First-principles data

Q: What does HSE06+D3 give for triclinic C9H11ClN2O [P-1] (at p = 0.5 GPa)?
A: The V/N is 9.6 Å³/atom.
Experimentally, C9H11ClN2O (P-1) at ambient pressure has a volume of 10.41 Å³/atom (293 K, diffraction).

Q: What does r2SCAN+D3(BJ) give for C10H18Br2N4S2Sn [P-1] (+2.4% uniaxial strain along [010]) (remark: doubtful: the cells may differ in a second way, such as a distortion that only some of them made, so their differences needn't come from the stated change)?
A: The V/N is 11.3 Å³/atom.
When unstrained C10H18Br2N4S2Sn (P-1) is measured, the volume is 11.75 Å³/atom (293 K, diffraction).

Q: What does r²SCAN give for monoclinic Ag2CuPS4 [C2]?
A: The V/N is 19.9 Å³/atom.

Task: estimate the PBEsol result for wurtzite zinc telluride (biaxial ε∥ = -0.8%, (10-10) plane).
Answer: V/N 27.7 Å³/atom
In experiments on unstrained ZnTe (P63mc), the volume is 27.59 Å³/atom (diffraction).

Q: What does r2SCAN+D3(BJ) give for monoclinic PtTa2S4Se2 [C2/m] (uniaxially strained by +1.2% along [010])?
A: The V/N is 20.4 Å³/atom.

Q: What does PBEsol give for tetragonal Mn4Al4Si3Ge [I4mm] (non-spin-polarized)?
A: The V/N is 13.8 Å³/atom.

Q: What does PBEsol give for Zr3In2S6 [C2/m]?
A: The V/N is 22.5 Å³/atom.

Q: What does HSE06 give for hexagonal Sr3Ta2O3S4 [P6_3]?
A: The V/N is 20.8 Å³/atom.

Q: What does r²SCAN give for HfTa2C [Cmmm]?
A: The V/N is 16.0 Å³/atom.

Q: What does PET-OMat-S (machine-learned potential) give for triclinic V2AgO6 [P-1]?
A: The V/N is 14.6 Å³/atom.

Task: estimate the PET-OMat-S (machine-learned potential) result for tetragonal TiNiSi2 [P4/mmm].
Answer: V/N 12.8 Å³/atom

Q: What does r²SCAN give for trigonal Ga4N2PAs [P3m1] (P3m1 ordering, 10% unlike pairs)?
A: The V/N is 16.1 Å³/atom.

Task: estimate the r2SCAN+D3(BJ) result for triclinic C12H4F4Cl2O2 [P-1].
Answer: V/N 12.4 Å³/atom

Task: estimate the PBEsol result for orthorhombic aluminum tetraoxycarbide (Al4CO4) [Cmc2_1].
Answer: V/N 12.5 Å³/atom
In experiments on it, the volume is 12.46 Å³/atom (diffraction).

Task: estimate the r²SCAN result for ZrNiGe [Pnma].
Answer: V/N 15.5 Å³/atom

Q: What does MACE-MPA-0 (machine-learned potential) give for ZnHfNbC [P2/m]?
A: The V/N is 15.6 Å³/atom.

Q: What does SevenNet-l3i5+D3(BJ) (machine-learned potential) give for hexagonal ordered BCl1.5I1.5 [P-6] (at p = 1 GPa)?
A: The V/N is 30.4 Å³/atom.

Q: What does GFN1-xTB (tight binding) give for rhombohedral Ga3Al2P4As [R3m] (biaxial ε∥ = +1.5%, (0001) plane)?
A: The V/N is 22.7 Å³/atom.

Q: What does PBEsol give for orthorhombic SrTi2O4 [Cmcm]?
A: The V/N is 11.1 Å³/atom.

Q: What does r²SCAN give for tetragonal AuAg8 [I4/mmm]?
A: The V/N is 17.3 Å³/atom.

Task: estimate the PBEsol result for BaAg2AlSe4 [I-42m].
Answer: V/N 25.0 Å³/atom

Q: What does r²SCAN give for tetragonal Au3Mg4 [I4/mmm] (biaxial ε∥ = +2.4%, (110) plane)?
A: The V/N is 19.1 Å³/atom.

Q: What does PET-MAD-S 1.6 (machine-learned potential) give for trigonal In3AlGa2As3Sb3 [P31m]?
A: The V/N is 28.8 Å³/atom.

Task: estimate the HSE06 result for orthorhombic NbPdSi [Pnma].
Answer: V/N 14.9 Å³/atom

Task: estimate the LDA+SOC result for rhombohedral WAl5 [R32] (biaxial ε∥ = -2%, (10-10) plane).
Answer: V/N 14.4 Å³/atom

Q: What does LDA give for rhombohedral Ti3NiTe6 [R-3]?
A: The V/N is 22.6 Å³/atom.

Task: estimate the PET-OMat-S (machine-learned potential) result for tetragonal Fe5Ga [P4/mmm].
Answer: V/N 11.9 Å³/atom

Q: What does r2SCAN+D3(BJ) give for monoclinic Y3ScIn4O12 [Pm]?
A: The V/N is 12.6 Å³/atom.

Task: estimate the r²SCAN result for monoclinic SrZrTi2O7 [C2].
Answer: V/N 14.7 Å³/atom

Q: What does HSE06 give for tetragonal Fe4CoNi3 [P4/mmm]?
A: The V/N is 11.7 Å³/atom.

Q: What does r²SCAN give for Pb4CdS2Se3 [R3m] (at 2 GPa)?
A: The V/N is 26.1 Å³/atom.

Task: estimate the PBEsol result for B2 PtTi [Pm-3m] (at 16 GPa).
Answer: V/N 14.5 Å³/atom
Experiment gives PtTi (Pm-3m) at ambient pressure a volume of 16.26 Å³/atom (diffraction).